Computed values

At the DFT-PBEsol level, Zn6S3Se2Te (#115) (remark: doubtful) shows a static dielectric constant of 10.1.

At the DFT-PBEsol level, RbAlS2 (Ama2) shows a static dielectric constant of 8.7.

According to DFT-PBEsol, Bi3O4Br (#123) has a static dielectric constant of 34.1.

According to DFT-PBEsol, ordered Ba2Sn0.5Si0.5Se4 (#6) (lattice fixed to that of Ba4SnSiS8) (remark: doubtful) has a static dielectric constant of 14.5.

At the DFT-PBEsol level, SrB2Se4 (#66) shows a static dielectric constant of 9.1.

According to DFT (r2SCAN), K2CdSnS4 (C2) (-0.8% uniaxial strain along [010]) has a static dielectric constant of 8.9.

According to DFT (r2SCAN), monoclinic barium carbonate has a static dielectric constant of 7.4. Experiment gives BaCO3 (Pnma) a static permittivity of 8.53 (powder, 291 K, dielectric measurement at 200 kHz).

According to r²SCAN+D3(BJ)-ATM, Ba2HfPtO6 (#225) has a static dielectric constant of 18.4.

At the DFT-PBEsol level, KRbAg2ZrTe4 (P2) (remark: doubtful) shows a static dielectric constant of 10.9.

At the DFT (r2SCAN) level, ordered Cd0.6Zn0.4S (#160) shows a static dielectric constant of 9.1.

According to DFT-PBEsol, ScLiSe2 (#164) has a static dielectric constant of 21.4.

At the DFT-PBEsol level, Rb5AgO2Te (P4/mmm) shows a static dielectric constant of 8.1.

According to DFT-PBEsol, GeGa2O4 (Ama2) (+2% biaxial strain in the (010) plane, other dimensions held) has a static dielectric constant of 10.0.

At the DFT (r2SCAN) level, ordered K2Sn0.5Ge0.5SeTe (#6) shows a static dielectric constant of 13.3.

At the DFT (r2SCAN) level, BeNaAgSiSe4 (I-4) shows a static dielectric constant of 8.9.

At the DFT (r2SCAN) level, HfTi2SiC4 (P3m1) (-0.8% biaxial strain in the (0001) plane) (remark: doubtful) shows a static dielectric constant of 22.3.

According to DFT-PBEsol, RbScTe2 (#194) (+0.8% equibiaxial strain in (0001)) has a static dielectric constant of 16.1.

According to DFT-PBEsol, barium fluorosilicate (#166) has a static dielectric constant of 8.7.

At the DFT-PBEsol level, Li2BaTiO4 (#121) ([001] axis strained by +1.5%, remaining dimensions unchanged) shows a static dielectric constant of 11.7.

At the DFT-PBEsol level, Sr2Hf3S8 (#12) (under 2 GPa) shows a static dielectric constant of 19.1.

According to DFT-PBEsol, Cs2Rb2BeAsP (#160) (remark: doubtful) has a static dielectric constant of 9.1.

At the DFT-PBEsol level, Sr2Sc2O5 (#12) shows a static dielectric constant of 14.3.

According to DFT-PBEsol, Ca4Bi6O13 (Amm2) has a static dielectric constant of 24.5.

At the DFT (r2SCAN) level, ordered In0.25Ga0.5Al0.25As (#160) (lattice fixed to that of InGa2AlP4) (remark: doubtful) shows a static dielectric constant of 11.5.